PET-OMat-S (machine-learned potential) predicts that orthorhombic AuCuIn₈ (C222) has a bulk modulus of 41 GPa.
PET-OMat-S (machine-learned potential) predicts that tetragonal KMgSb (P4/nmm) (-2% biaxial strain in the (001) plane) (remark: without LO-TO splitting) has a highest zone-center phonon frequency of 265 cm-1.
PBE predicts that CuIn2 (R3m) has a density of 7.541 g/cm³, a mean distance to the nearest neighbour of 2.765 Å, a lattice constant a of 3.376 Å, a lattice constant c of 19.62 Å and a mean distance from the Cu site to its 6 nearest neighbours of 2.766 Å.
LDA gives a nanosheet of Al₄TeSe₂S (remark: doubtful) an ionization energy of 5.72 eV.
GFN1-xTB (tight binding) gives rhombohedral Ti₈C₅ (R3̄m) (at 8 GPa) a volume of 11.5 Å³/atom.
PBEsol gives trigonal AsCuS₂ (P3m1) an elastic constant C13 of 63.58 GPa, an elastic constant C33 of 156.5 GPa, an elastic constant C44 of 33.75 GPa, a Poisson's ratio (Hill average) of 0.313, a longitudinal speed of sound in a polycrystal of 5.464 km/s and a transverse speed of sound in a polycrystal of 2.849 km/s.
PBE gives orthorhombic Na₉Sn₄ (Cmcm) (+1.5% shear strain between [010] and [001]) a density of states within about 0.4 eV of the Fermi level of 0.284 states/eV per atom, an energy relative to the unstrained cell of 0.132 meV/atom and a shear stress of 0.105 GPa.
When unstrained CeO2 (cubic, Fm-3m) is measured, the static permittivity is 26. PBE gives fluorite ceria (+4.5% uniaxial strain along [111], other dimensions held) a static dielectric constant of 37.8.
PBEsol gives K3Cl2Br (I4/mmm) (+2% uniaxial strain along [110]) a theoretical smallest direct gap of 4.626 eV.
PBE predicts that monoclinic GeCO₄ (C2) has a density of 3.503 g/cm³, a mean distance to the nearest neighbour of 1.484 Å, a lattice constant a of 4.599 Å, a lattice constant b of 7.879 Å, a lattice constant c of 7.785 Å and a β of the conventional cell of 92.61 °.
rev-vdW-DF2 predicts that orthorhombic Nb₂WMoTe₈ (Pmm2) has a density of 7.975 g/cm³, a mean distance to the nearest neighbour of 2.747 Å, a lattice constant a of 3.609 Å, a lattice constant b of 13.75 Å, a lattice constant c of 6.236 Å and a mean distance from the Te site to its 3 nearest neighbours of 2.769 Å.
r2SCAN gives tetragonal TiSi₂C₃ (I4̄m2) a hole mass (harmonic mean over directions) of 0.701 m_e, a shear modulus (Hill average) of 96.10 GPa, a Young's modulus (Hill average) of 248.9 GPa, an elastic constant C11 of 424.0 GPa and an elastic constant C12 of 44.64 GPa.
PET-MAD-S 1.6 (machine-learned potential) gives rhombohedral HfNbCSi (R3m) a volume of 14.7 Å³/atom.
rev-vdW-DF2 predicts that monoclinic WMoTe₄ (Pm) (-3% biaxial strain in the (001) plane, other dimensions held) has a theoretical band gap of 0.00 eV.
LDA predicts that rhombohedral Mo₄CoNi (R3̄m) has a density of states within about 0.2 eV of the Fermi level of 1.283 states/eV per atom.
MACE-MPA-0 (machine-learned potential) predicts that monoclinic Ge₂STe (Pm) (+2% biaxial strain in the (001) plane) has a volume of 26.1 Å³/atom.
PBEsol predicts that tetragonal Ge₂Si (I4̄m2) (-1% biaxial strain in the (110) plane) (remark: without LO-TO splitting) has a highest zone-center phonon frequency of 405 cm-1.
MACE-MPA-0 (machine-learned potential) gives cubic K₂TaNbO₆ (Fm3̄m) a bulk modulus of 167 GPa.
PBEsol predicts that orthorhombic WMoRuCo (Pmmm) has a volume of 13.6 Å³/atom.
Experimentally, NaMnF4 (P21/c) has an ordered moment of 3.52 μB (for Mn, at a low temperature, by neutron diffraction, on a powder). PW91 gives orthorhombic NaMnF₄ (Cmmm) a largest spin moment on one atom of 3.642 μB.
rev-vdW-DF2 gives hexagonal WMoSe₄ (P6̄m2) (+2% biaxial strain in the (0001) plane) (remark: without LO-TO splitting) a highest zone-center phonon frequency of 337 cm-1.
PBE gives rhombohedral Zn₂ScAl₃O₈ (R3̄m) (on the lattice of Zn2GaAl3O8) a theoretical band gap of 4.01 eV.
PBE gives trigonal CdHgCa₂S₄ (P3m1) a hole mass (harmonic mean over directions) of 0.370 m_e, a shear modulus (Hill average) of 8.98 GPa, a Young's modulus (Hill average) of 25.18 GPa, an elastic constant C11 of 59.07 GPa and an elastic constant C12 of 38.07 GPa.
PET-OMat-S (machine-learned potential) gives orthorhombic FeCoPdRh (Pmmm) a volume of 13.3 Å³/atom.
PBE gives monoclinic LaTaO₄ (lanthanum tantalate) (P2/c) a mean distance from the La site to its 8 nearest neighbours of 2.527 Å.
HSE06@PBE predicts that a nanosheet of Sn₃PbO₄ (+1.6% uniaxial strain in its plane, at right angles to a shortest lattice vector, other dimensions held) has a theoretical band gap of 3.55 eV.
PBEsol gives orthorhombic Pb₂ZrTiO₆ (PZT 50/50) (Amm2) (+1.5% biaxial strain in the (001) plane) a longest distance from Pb to its first shell of neighbours of 3.027 Å and a strain normal to the (001) plane of -1.889 %.
PBE predicts that tetragonal Ti₂Ru₃Al₃ (P4̄m2) (+1.6% biaxial strain in the (100) plane, other dimensions held) has a theoretical band gap of 0.00 eV.
MACE-MPA-0 (machine-learned potential) gives rhombohedral IrNiSi₄ (R3̄m) (at 2.5 GPa) a volume of 14.3 Å³/atom.
PBEsol predicts that monoclinic In₈P₃As₅ (Pm) (+2% biaxial strain in the (001) plane) has a volume of 27.9 Å³/atom.
PBEsol gives In6GaSb7 (R3m) (remark: doubtful) a density of states within about 0.4 eV of the Fermi level of 0.063 states/eV per atom.
PBEsol predicts that InAlN2 (R3m) has a density of 5.468 g/cm³, a mean distance to the nearest neighbour of 1.951 Å, a lattice constant a of 3.301 Å, a lattice constant c of 16.39 Å and a mean distance from the Al site to its 4 nearest neighbours of 1.953 Å.